{"formula": "low quartz (O2Si)", "case": "-1% [0001] uniaxial strain", "xc": "HSE06@PBE", "theoretical VBM–CBM gap [eV]": 7.69, "experiment": "unstrained O2Si (quartz, P3121): band gap = 9.0 eV (approximate)"}
{"formula": "ZrTiO4", "sg": "Cmmm", "case": "+2% biaxial strain in the (001) plane, other dimensions held", "xc": "HSE06", "theoretical VBM–CBM gap [eV]": 3.49, "experiment": "unstrained ZrTiO4 (alloy, Pbcn): band gap = 3.65 eV (diffuse reflectance at room temperature)"}
{"formula": "Ge3N8Si3", "sg": "C2", "case": "+1% [100] uniaxial strain", "xc": "HSE06@PBE", "theoretical VBM–CBM gap [eV]": 4.18}
{"formula": "Br3Cl3Cs2Pb2", "sg": "P-4m2", "case": "biaxial ε∥ = +1%, (001) plane", "xc": "HSE06", "theoretical VBM–CBM gap [eV]": 2.76, "experiment": "unstrained CsPbBr1.5Cl1.5 (alloy, Pnma): band gap = 2.72 eV"}
{"formula": "CdMgO6W2", "sg": "Pmn2_1", "xc": "PBEsol", "theoretical VBM–CBM gap [eV]": 0.00}
{"formula": "Se", "sg": "Pm-3m", "case": "biaxial ε∥ = +1.2%, (001) plane", "xc": "PBE+SOC", "theoretical VBM–CBM gap [eV]": 0.00, "experiment": "unstrained Se (P3121): band gap = 1.8 eV (298 K)"}
{"formula": "Cd2SeTe", "sg": "P3m1", "case": "biaxial ε∥ = +3%, (0001) plane", "xc": "PW91", "theoretical VBM–CBM gap [eV]": 0.30}
{"formula": "BaBr3Cs", "sg": "Pnma", "xc": "LDA", "theoretical VBM–CBM gap [eV]": 4.02}
{"formula": "HfO6Pb2Sn", "sg": "P4/mmm", "xc": "PBE0@PBE", "theoretical VBM–CBM gap [eV]": 4.32}
{"formula": "Cl7Fe2K3", "sg": "I4/mmm", "xc": "PBE", "theoretical VBM–CBM gap [eV]": 0.00}
{"formula": "NaCl-type INa", "xc": "HSEsol", "theoretical VBM–CBM gap [eV]": 4.64, "experiment": "band gap = 5.9 eV (rock salt, mostly low-temperature values)"}
{"formula": "InKP2S7", "sg": "C2", "case": "-2.25% biaxial (001) strain at constant perpendicular cell length", "xc": "HSE06@PBE", "theoretical VBM–CBM gap [eV]": 3.05}
{"formula": "O6Pb2ScTa", "sg": "Pmm2", "case": "Pmm2 chemical order, 67% hetero-pairs", "xc": "HSE06", "theoretical VBM–CBM gap [eV]": 3.65}
{"formula": "GaInS2", "case": "sheet, in the unit cell of InGaSe2", "xc": "HSE06@PBE", "theoretical VBM–CBM gap [eV]": 2.00}
{"formula": "3R-MoSe2", "case": "biaxial ε∥ = -3%, (0001) plane", "xc": "HSE06@PBE", "theoretical VBM–CBM gap [eV]": 1.28, "experiment": "MoSe2 (3-layer polytype, R3m): optical gap = 1.4 eV (nanostructure, 2 layers, 4 K, photoluminescence)"}
{"formula": "Ba4Zr3SnO12", "sg": "P4/mmm", "xc": "r2SCAN", "theoretical VBM–CBM gap [eV]": 3.46}
{"formula": "LuAl2GaO6", "sg": "R3", "xc": "r2SCAN", "theoretical VBM–CBM gap [eV]": 4.73}
{"formula": "O6Pb2SnTi", "sg": "Pmm2", "xc": "HSEsol", "theoretical VBM–CBM gap [eV]": 3.01}
{"formula": "rutile-type O2Zr", "xc": "GW (G₀W₀@PBE)", "theoretical VBM–CBM gap [eV]": 5.17, "experiment": "O2Zr (P21/c): band gap = 5.5 eV"}
{"formula": "WSe2", "case": "sheet", "xc": "HSE06@PBE", "theoretical VBM–CBM gap [eV]": 2.22}
{"formula": "Al3GaN4", "sg": "P3m1", "case": "biaxial ε∥ = -1.5%, (0001) plane", "xc": "GW (G₀W₀@PBEsol)", "theoretical VBM–CBM gap [eV]": 4.89, "experiment": "Al3GaN4 (alloy, P63mc): band gap = 5.2 eV (film, doped, 295 K, photoluminescence)"}
{"formula": "CRe2SiY", "sg": "Cmcm", "case": "+0.5% [001] uniaxial strain", "xc": "r2SCAN", "theoretical VBM–CBM gap [eV]": 0.00}
{"formula": "Ge5N8Si", "sg": "R-3m", "case": "biaxial ε∥ = +2%, (0001) plane", "xc": "r2SCAN+rVV10", "theoretical VBM–CBM gap [eV]": 2.37}
{"formula": "In2GaAlS6", "sg": "Cm", "case": "+3% biaxial strain in the (010) plane", "xc": "HSE06@PBE", "theoretical VBM–CBM gap [eV]": 1.85}
{"formula": "Al2O6SiZn", "sg": "P-3m1", "xc": "optB88-vdW", "theoretical VBM–CBM gap [eV]": 0.67}
{"formula": "AsNb4P3", "sg": "P1", "xc": "r2SCAN+rVV10", "theoretical VBM–CBM gap [eV]": 0.00}
{"formula": "AlO4Ta", "sg": "Cm", "case": "Cm chemical order, 50% hetero-pairs", "xc": "HSE06", "theoretical VBM–CBM gap [eV]": 5.15}
{"formula": "AlC4SiTi6", "sg": "P-6m2", "case": "biaxial ε∥ = +2%, (0001) plane", "xc": "PBEsol", "theoretical VBM–CBM gap [eV]": 0.00}
{"formula": "FeSe2Zn", "sg": "P-4m2", "case": "in the unit cell of MnFeSe2", "xc": "rev-vdW-DF2", "theoretical VBM–CBM gap [eV]": 0.00}
{"formula": "HgGaSn2O6", "sg": "R3", "xc": "r2SCAN", "theoretical VBM–CBM gap [eV]": 0.00}
{"formula": "GeO4Sn", "sg": "Cmmm", "xc": "PBE", "theoretical VBM–CBM gap [eV]": 1.01}
{"formula": "GaAlO3", "sg": "R32", "case": "-2.4% biaxial strain in the (10-10) plane", "xc": "PBE+SOC", "theoretical VBM–CBM gap [eV]": 3.99, "experiment": "GaAlO3 (alloy, R-3c): band gap = 6.45 eV (film, XPS energy-loss onset)"}